| formula | space group | system | method | remark | maximum zone-center phonon frequency (no LO-TO splitting) [1/cm] | experiment |
|---|---|---|---|---|---|---|
| GeSiC | #156 | - | PET-OMat-S (machine-learned potential) | without LO-TO splitting | 722 | - |
| Ga4BP5 | #82 | - | GFN1-xTB (tight binding) | without LO-TO splitting | 503 | - |
| ordered HgS0.4Se0.6 | #119 | - | PET-OMat-S (machine-learned potential) | without LO-TO splitting | 222 | - |
| Ta2Se | #129 | [100] axis strained uniaxially by +1.6% | rVV10 | without LO-TO splitting | 205 | - |
| Ca3Hg2Ga | P4/mmm | - | HSE | without LO-TO splitting | 180 | - |
| BeBr2 | Ibam | - | rev-vdW-DF2 | without LO-TO splitting | 581 | highest zone-centre phonon = 585 cm⁻¹ (powder, Raman spectroscopy) |
| ZrSnSSe3 | #156 | at 1.5 gigapascals | HSE06+D3 | without LO-TO splitting | 323 | - |
| 4H-Ag | P63/mmc | -1% biaxial strain in the (0001) plane | EAM (force field) | without LO-TO splitting | 171 | - |
| Ge2SiN4 | #74 | ε_biax = -2.25% in the (001) plane | r²SCAN | without LO-TO splitting | 937 | - |
| Zr3GeO8 | #121 | ε_biax = +2% in the (110) plane | r²SCAN | without LO-TO splitting | 758 | - |
| L12 Ni3Ge | Pm-3m | -0.8% uniaxial strain along [111] | PET-OMat-S (machine-learned potential) | without LO-TO splitting | 291 | - |
| WC-type niobium(III) nitride | - | - | r²SCAN | without LO-TO splitting | 535 | - |
| WPdNi4 | F-43m | - | r²SCAN | without LO-TO splitting | 449 | - |
| L12 NbRu3 | Pm-3m | +1% uniaxial strain along [001] | HSE | without LO-TO splitting | 200 | - |
| NaFeO3 | #167 | - | GGA-PBEsol | not the ground state; without LO-TO splitting | 723 | - |
| SnO2 (tin(IV) oxide) | #87 | - | HSE | without LO-TO splitting | 760 | SnO2 (rutile, P42/mnm): highest zone-centre phonon = 777 cm⁻¹ (single crystal, B2g mode) |
| Ca3NF3 | #11 | - | GGA-PBEsol | without LO-TO splitting | 499 | - |
| BaCdOSe | #186 | (0001) biaxial strain, ε∥ = +1.5%, ε⊥ = 0 | GGA-PBEsol | without LO-TO splitting | 489 | - |
| TlAuI2 | C2/m | - | GGA-PBEsol | without LO-TO splitting | 200 | - |
| PdNi2Sn4 | R-3m | at 12 GPa | r²SCAN | without LO-TO splitting | 258 | - |
| ScGe2NbO6 | #38 | - | PET-OMAD-S (machine-learned potential) | without LO-TO splitting | 729 | - |
| ZnHg4S4Te | #82 | - | GGA-PBEsol | without LO-TO splitting | 290 | - |
| CGe7 | P3m1 | - | PET-MAD-S 1.6 (machine-learned potential) | without LO-TO splitting | 634 | - |
| InAl2GaP2Sb2 | #6 | using the InAl2GaAs2Sb2 cell parameters | GGA-PBEsol | without LO-TO splitting | 398 | - |
| Ba3La | I4/mmm | - | MACE-MPA-0 (machine-learned potential) | without LO-TO splitting | 75 | - |
| LaOBr (lanthanum oxide bromide) | #129 | at 0.5 gigapascals | GGA-PBEsol | without LO-TO splitting | 445 | - |
| Cr3Al | #223 | using the Cr3Si cell parameters | GGA-PBEsol | without LO-TO splitting | 460 | - |
| Cu2CrS4 | #111 | - | r2SCAN+rVV10 | without LO-TO splitting | 481 | - |
| B2AsSb | #160 | [1-100] axis strained uniaxially by +3% | r²SCAN | without LO-TO splitting | 668 | - |
| Cs2Au2HfSe3S | #1 | - | PET-OMAD-S (machine-learned potential) | without LO-TO splitting | 338 | - |
| ZrW3B4 | #25 | - | PET-OMAD-S (machine-learned potential) | without LO-TO splitting | 670 | - |
| Ir2Ag3 | #166 | - | GGA-PBEsol | without LO-TO splitting | 190 | - |